r2SCAN run on orthorhombic Mn2GaAl (#47) finished: shear modulus = 75 GPa, Young's modulus = 180 GPa
r²SCAN+rVV10 run on orthorhombic La5Si2Bi2 (#64) finished: formation energy = -0.97 eV/atom
r²SCAN+rVV10 run on orthorhombic Ac3In11 (#71) finished: volume = 28.1 Å³/atom
LDA run on Ta2Ge (Pnma) finished: formation energy = -0.38 eV/atom
r2SCAN run on Co4Ga3Ge (R3), (21-31) surface finished: adsorption energy of O by r2SCAN = -0.092 eV
r2SCAN run on triclinic ZrSn4O10 (#2) finished: magnetic moment = 0.00 μB/atom
r2SCAN run on monoclinic Ti7Sn4 (#12), (1 1 0) surface plane (remark: on (110), next to Ti) finished: barrier to splitting adsorbed H2O in r2SCAN = 0.29 eV, transition-state energy for splitting H2O in r2SCAN = -0.793 eV, energy of H2O's fragments side by side in r2SCAN = -2.66 eV
r2SCAN run on tetragonal CeFeGe3 (#107) finished: largest atomic moment = 1.44 μB, magnetisation = 0.01 T, size of the spin polarisation at Fermi level = 34 %
r²SCANh run on GeV4Se8 (I-4m2) finished: formation energy = -0.96 eV/atom
r2SCAN run on CsCl-type YAl finished: volume = 23.4 Å³/atom
r2SCAN run on monoclinic MgZn7Te8O32 (#5), (0 0 1) surface plane finished: surface energy = 1.01 J/m2
HSE06 run on double perovskite Gd2MgIrO6 finished: calculated least direct gap = 1.40 eV
r²SCAN+U+rVV10 run on CrOF (Pmn21) finished: magnetic moment = 0.00 μB/atom
r2SCAN run on cubic Fe9Co7 (#221) finished: mean energy of a set of vacancies = 1.75 eV
r2SCAN run on monoclinic WSiO5 (#15) finished: depth of the self-trapped hole's level = 1.93 eV, hole self-trapping energy = 0.85 eV
r2SCAN run on tetragonal NaCaBN2 (#119) finished: volume = 17.6 Å³/atom
HISS run on trigonal Ag2GaAlO4 (#164) finished: calculated band gap by HISS = 3.22 eV, calculated excess of the least direct gap over the band gap by HISS = 1.46 eV
r2SCAN run on hexagonal HfZr (#187) finished: density = 9.79 g/cm³, energy above competing phases = 32 meV/atom, cohesive energy = 6.04 eV/atom, states at Fermi level = 0.68 per eV per atom
r2SCAN run on rhombohedral Nd2Ga2Se (#166) finished: volume = 24.2 Å³/atom
r²SCAN+rVV10 run on Hg4ZnTeSe4 (I-4m2) finished: elongation of the equilibrium shape = 1, flatness of the equilibrium shape = 1.37, share of the equilibrium shape on its main form of face = 44 %, mean surface energy of the equilibrium shape = 0.29 J/m², formation energy of a 5 nm particle = -0.243 eV per atom, sphericity of the equilibrium shape = 0.90
r²SCAN+U+rVV10 run on rhombohedral ZrGeO3 (#148) finished: volume = 15.6 Å³/atom
r²SCAN+rVV10 run on tetragonal In2SiSe (#122), (2 1 1) surface plane finished: surface energy = 0.71 J/m2
rev-vdW-DF2 run on alpha-PbSnF4 (P4/nmm) finished: density = 6.77 g/cm³, energy above competing phases = 12 meV/atom [measured: density 6.57 g/cm³ (tetragonal, X-ray density)]
the study of a defect (r²SCAN, against HSE06's band edges) run on hexagonal Ga2S3 (P61), Ni on Ga's site finished: defect's formation energy in mid-gap, under the growth that favours it = 0.60 eV
r2SCAN run on cubic Ca2Nb2O7 (#227) finished: formation energy = -3.17 eV/atom [measured: Ca2Nb2O7 (P21): formation enthalpy -3346 kJ/mol (298.15 K)]
HSE06 run on tetragonal CaGeO3 (#88) finished: calculated band gap = 4.62 eV
a fit to the RPA's screening (on r²SCAN's bands) run on monoclinic BaWTeO5F2 (#14) finished: inverse range of the screening = 1.33 Å⁻¹
PBEsol run on rhombohedral Ba3Au2 (#148) finished: shear modulus = 8 GPa, Young's modulus = 22 GPa
r2SCAN run on ThIrAl (P-62m) finished: volume = 20.6 Å³/atom
HSEsol run on triclinic Ag24FeSb7O32 (#1) finished: density = 7.78 g/cm³, energy above competing phases = 35 meV/atom
PBEsol run on orthorhombic Mo2NiB2 (#71), (0 1 1) surface plane, NSP calculation finished: work function = 4.67 eV
r2SCAN run on ZrGe2O6 (P-31m) finished: formation energy = -2.44 eV/atom